Calculated properties

r2SCAN predicts that a neutral native Sn interstitial (Snᵢ) in Pd₃Sn₂S₂ [I2₁3] (28-atom supercell) has a density of states within about 0.4 eV of the Fermi level of 0.340 states/eV per atom. optB88-vdW gives a neutral Sn-on-Pt antisite (next to 3 Lu and 6 Sn) in LuPtSn [P31m] (27-atom cell) a density of states within about 0.4 eV of the Fermi level of 0.330 states/eV per atom. PBEsol predicts that La substituting for Ca in Sr5Ca2 [C2/m] (1 in 8) has a density of states within about 0.4 eV of the Fermi level of 1.436 states/eV per atom. r2SCAN+D3(BJ) gives NbAgIn2 [P4/mmm] a density of states within about 0.4 eV of the Fermi level of 0.311 states/eV per atom. r2SCAN predicts that Au substituting for Pd in L12 FePd3 [Pm-3m] (1 in 24) has a density of states within about 0.4 eV of the Fermi level of 0.752 states/eV per atom, a spin polarisation near the Fermi level of -47.37 % and a largest spin moment on one atom of 3.499 μB. optB88-vdW gives neutral antisite Nb on the W sublattice (Nb_W) in Nb₂VWC₃ [R3m] (28-atom supercell) a density of states within about 0.4 eV of the Fermi level of 0.410 states/eV per atom. optB86b-vdW predicts that Hf₄InTe₈ [R3̄m] has a density of states within about 0.4 eV of the Fermi level of 0.366 states/eV per atom. r2SCAN+rVV10 predicts that Co2FeAl [Fm-3m] has a density of states within about 0.4 eV of the Fermi level of 0.363 states/eV per atom, a spin polarisation near the Fermi level of 0.85 % and a largest spin moment on one atom of 2.941 μB. As measured, CoFe0.5Al0.5 (Pm-3m) has an ordered moment of 2.68 μB (film, 10 nm, for Fe, 300 K, XMCD sum rules). rev-vdW-DF2 predicts that NaCd₄As₃ [R3̄m] has a density of states within about 0.4 eV of the Fermi level of 0.090 states/eV per atom. HISS gives CoCuAl₄ [P3m1] a density of states within about 0.4 eV of the Fermi level of 0.303 states/eV per atom, a spin polarisation near the Fermi level of -8.48 % and a largest spin moment on one atom of 1.916 μB. PBEsol predicts that O replacing N (O_N) in Hf₄ZnSnN₂ [P6̄m2] (sublattice concentration 1/8) has a density of states within about 0.4 eV of the Fermi level of 0.364 states/eV per atom. HSE06 predicts that Mg₅Zn₂In [Fmmm] has a density of states within about 0.4 eV of the Fermi level of 0.329 states/eV per atom. r2SCAN predicts that a neutral native O interstitial (Oᵢ) in Zr₈C₄O [P4̄m2] (26-atom supercell) has a density of states within about 0.4 eV of the Fermi level of 0.472 states/eV per atom. SCAN+rVV10 predicts that YIr₆Ge₃Si [P6̄m2] has a density of states within about 0.4 eV of the Fermi level of 0.322 states/eV per atom. r2SCAN gives a neutral missing O atom (V_O) (site 3 of 4) in LaTi₂AlO₆ [Pmc2₁] (40-atom supercell) a density of states within about 0.4 eV of the Fermi level of 0.461 states/eV per atom. HSE06 predicts that neutral antisite W on the Pt sublattice (W_Pt) (site 2 of 5) in WRhPt₁₄ [P4/mmm] (32-atom supercell) has a density of states within about 0.4 eV of the Fermi level of 0.818 states/eV per atom. SG4 predicts that neutral antisite Zr on the Hf sublattice (Zr_Hf) in Al₄Hf₂ZrC₆ [R3̄m] (52-atom supercell) (remark: doubtful) has a density of states within about 0.4 eV of the Fermi level of 0.138 states/eV per atom. r2SCAN gives P substituting for O (next to 2 Cu) in Sr2CuO3 [Immm] (1 in 15) a density of states within about 0.4 eV of the Fermi level of 0.207 states/eV per atom. optPBE-vdW predicts that La₂AuGe [P4/mmm] has a density of states within about 0.4 eV of the Fermi level of 0.857 states/eV per atom. optPBE-vdW gives a neutral missing Ga atom (V_Ga) (11-fold site) in Mn₃Ga₄ [R3̄m] (28-atom supercell) a density of states within about 0.4 eV of the Fermi level of 0.642 states/eV per atom, a spin polarisation near the Fermi level of -34.12 %, a net spin moment of the cell of 30.25 μB and a largest spin moment on one atom of 2.850 μB. r2SCAN gives W replacing Mo (W_Mo) in A15 Mo₃Ge (sublattice concentration 1/24) a density of states within about 0.4 eV of the Fermi level of 0.481 states/eV per atom. PBEsol gives Na replacing La (Na_La) in rhombohedral LaNiO₃ (sublattice concentration 1/8) (remark: doubtful) a density of states within about 0.4 eV of the Fermi level of 0.495 states/eV per atom, a net spin moment of the cell of 1.473 μB and a largest spin moment on one atom of 0.143 μB. optB88-vdW predicts that S replacing N (S_N) in MnN (manganese mononitride) [I4/mmm] (sublattice concentration 1/16) has a density of states within about 0.4 eV of the Fermi level of 0.640 states/eV per atom, a spin polarisation near the Fermi level of -0.31 %, a net spin moment of the cell of 0.569 μB and a largest spin moment on one atom of 2.974 μB. BEEF-vdW predicts that Bi replacing Ti (Bi_Ti) in TiSi₂ (titanium disilicide) [P3₂12] (sublattice concentration 1/9) has a density of states within about 0.4 eV of the Fermi level of 0.423 states/eV per atom.